According to RS-DDH, alpha-Bi2SeO5 (space group Aem2) (+1.6% biaxial strain in the (100) plane, other dimensions held) has a calculated smallest valence-to-conduction band gap at the same k-point of 4.707 eV.
At the DD-r²SCANH+SOC level, β-zirconium nitride bromide shows a calculated smallest valence-to-conduction band gap at the same k-point of 3.527 eV.
According to evGW0@r²SCAN, RbPbTlBr6 (space group P312) (+0.75% biaxial strain in the (11-20) plane) has a calculated smallest valence-to-conduction band gap at the same k-point of 3.895 eV.
At the HSE06 level, orthorhombic Cs2P2SO5 (space group Imm2) (+2% biaxial strain in the (001) plane, other dimensions held) shows a calculated smallest valence-to-conduction band gap at the same k-point of 5.533 eV.
According to r²SCAN, rhombohedral Ba3Zn3SbAs2H3 (space group R3) has a calculated smallest valence-to-conduction band gap at the same k-point of 1.588 eV.
According to LDA, tetragonal AgGaGeSe4 (space group I-4) (on the lattice of AgGaSiSe4) has a calculated smallest valence-to-conduction band gap at the same k-point of 0.972 eV. In experiments on unstrained Ag0.5Ga0.5Ge0.5Se2 (alloy, I-42d), the band gap is 2.01 eV (UV-Vis diffuse reflectance).
At the r²SCAN level, rhombohedral CsNa2LaBr6 (space group R3) shows a calculated smallest valence-to-conduction band gap at the same k-point of 4.274 eV.
According to HSE06, MgZn2S2Se (space group I-4m2) has a calculated smallest valence-to-conduction band gap at the same k-point of 3.189 eV.
At the HSE06+D3(BJ) level, monoclinic Re2MoS5Se (space group Cm) shows a calculated smallest valence-to-conduction band gap at the same k-point of 1.173 eV and a directionally averaged hole effective mass (harmonic mean) of 1.366 m0.
According to PBEsol0, rhombohedral RbSrCaO6I (space group R3) (at 2.5 GPa) has a calculated smallest valence-to-conduction band gap at the same k-point of 6.100 eV.
According to HSE06, trigonal B3PAsSb (space group P3m1) (+1.6% uniaxial strain along [0001], other dimensions held) has a calculated smallest valence-to-conduction band gap at the same k-point of 2.298 eV.
At the SCAN+rVV10 level, SiS2 (space group Pna21) (-0.75% biaxial strain in the (001) plane) shows a calculated smallest valence-to-conduction band gap at the same k-point of 3.641 eV.
At the M06-SX level, rhombohedral Sr3Sc4O9 (space group R-3) shows a calculated smallest valence-to-conduction band gap at the same k-point of 5.404 eV.
At the r²SCAN level, monoclinic Mg5CdO6 (space group P2/m) (on the lattice of Mg5ZnO6) shows a calculated smallest valence-to-conduction band gap at the same k-point of 4.174 eV.
According to DD-r²SCANH, tetragonal CuAl2AsS2 (space group I-4m2) has a calculated smallest valence-to-conduction band gap at the same k-point of 2.340 eV.
According to LAK, tetragonal KCl2F (space group P4/mmm) (on the lattice of RbCl2F) has a calculated smallest valence-to-conduction band gap at the same k-point of 3.033 eV.
According to LC-ωPBE, cubic perovskite strontium metasilicate (-1.5% uniaxial strain along [110]) has a calculated smallest valence-to-conduction band gap at the same k-point of 11.33 eV.
At the GLLB-SC level, wurtzite cadmium(II) selenide (space group P6_3mc) (at 2 GPa) shows a calculated smallest valence-to-conduction band gap at the same k-point of 1.551 eV. In the lab, CdSe (wurtzite, P63mc) at ambient pressure shows a band gap of 1.73 eV (at Γ).
At the HSE06 level, Rb2InScS4 (space group P-3m1) shows a calculated smallest valence-to-conduction band gap at the same k-point of 3.212 eV.
According to DD-RSH-CAM, Mg2Si2PSbAs2 (space group C2) (+3% biaxial strain in the (001) plane, other dimensions held) has a calculated smallest valence-to-conduction band gap at the same k-point of 1.548 eV.
At the PBEsol level, tetragonal ordered Sr0.5Ca0.5HfN2 (space group P4mm) shows a calculated smallest valence-to-conduction band gap at the same k-point of 1.513 eV.
At the MS0 level, rhombohedral SrThCl6 (space group R-3) shows a calculated smallest valence-to-conduction band gap at the same k-point of 5.287 eV.
According to PBEsol+D3(BJ), SrZnO2 (space group R-3m) (-2.4% biaxial strain in the (0001) plane) has a calculated smallest valence-to-conduction band gap at the same k-point of 3.003 eV. As measured, SrZnO2 (Pnma) has a band gap of 3.95 eV (nanostructure, optical absorption edge).
According to DD-RSH-CAM, monoclinic PS (space group C2/c) (at 2 GPa) has a calculated smallest valence-to-conduction band gap at the same k-point of 3.022 eV.
According to HSE06, tetragonal Mg2PbSiP4 (space group I-4) (on the lattice of Mg2PbSiAs4) has a calculated smallest valence-to-conduction band gap at the same k-point of 1.507 eV.
At the PBEsol0 level, rhombohedral ordered Mg0.5Hg0.5S (space group R3m) shows a calculated smallest valence-to-conduction band gap at the same k-point of 2.274 eV.
At the HSE06 level, tetragonal Ba4Ge3O10 (space group I4/mmm) (+1.5% uniaxial strain along [110], other dimensions held) shows a calculated smallest valence-to-conduction band gap at the same k-point of 2.120 eV, an energy difference ΔE with respect to the unstrained lattice of 2.589 meV atom⁻¹ and an applied uniaxial stress (σ > 0 for tension) of 4.159 GPa.
At the HSE06 level, tetragonal Rb2RuO2Cl4 (space group I4/mmm) shows a calculated smallest valence-to-conduction band gap at the same k-point of 3.122 eV.
According to PBE0, antifluorite distrontium silicide has a calculated smallest valence-to-conduction band gap at the same k-point of 1.401 eV.
According to DSH, trigonal CsScGeBr6 (space group P312) has a calculated smallest valence-to-conduction band gap at the same k-point of 5.475 eV.
According to HSE06, monoclinic Cu2HgSnSTe3 (space group Cm) (at 1.5 GPa) (remark: doubtful) has a calculated smallest valence-to-conduction band gap at the same k-point of 0.512 eV.
At the HSE12s level, tetragonal SrMgCdN2 (space group I4mm) shows a calculated smallest valence-to-conduction band gap at the same k-point of 0.874 eV.